At the r²SCAN level, AlCuHg2S4 (space group I-4) shows a mean atomic volume of 21.8 Å^3/atom. When SrZnO2 (Pnma) is measured, the volume is 13.90 Å³/atom (diffraction). At the r2SCAN+rVV10 level, SrZnO2 (space group Pnma) shows a mean atomic volume of 13.6 Å^3/atom.